rVV10 predicts that 1T-SnSe2 in P-3m1 has a lattice thermal conductivity across the c axis at 300 K of 5.245 W/(m K). Experimentally, it has a thermal conductivity of 6.9 W/(m K) (single crystal, in the basal plane, 300 K, laser flash).
r2SCAN meta-GGA gives Sr2H3F in Pn-3m a bulk modulus of 46 GPa.
r2SCAN+rVV10 predicts that Sr$_2$Sb$_2$O$_2$S$_3$ in #12 (+2.4% (001) biaxial strain) has an energy relative to the unstrained cell of 8.501 meV/atom and a mean in-plane stress, positive in tension of 2.517 GPa.
DFT (PBEsol) predicts that ordered Cd$_{0.6}$Mg$_{0.4}$S$_{0.2}$Te$_{0.8}$ in #160 has a formation energy of -0.60 eV per atom.